First-principles data

- SmSeF in P4/nmm, tetragonal: vdW-DF2 magnetic moment 1.69 μB per atom
- Y5Ti3N8 in I4/mmm, C2/m order with 58% unlike pairs: SevenNet-0 (machine-learned potential) elastic Debye temperature 579.4 K
- NbHfO₄ in P-42₁m, tetragonal: TPSS (remark: doubtful: it includes the strain energy of another functional's geometry) formation energy -2.90 eV per atom
- AgHgPS4 in I-4: HSE06 calculated smallest direct gap 2.885 eV, hole mass (harmonic mean over directions) 0.665 m_e; vs lab value: AgHgPS4 (Pc): band gap 2.63 eV (optical band gap)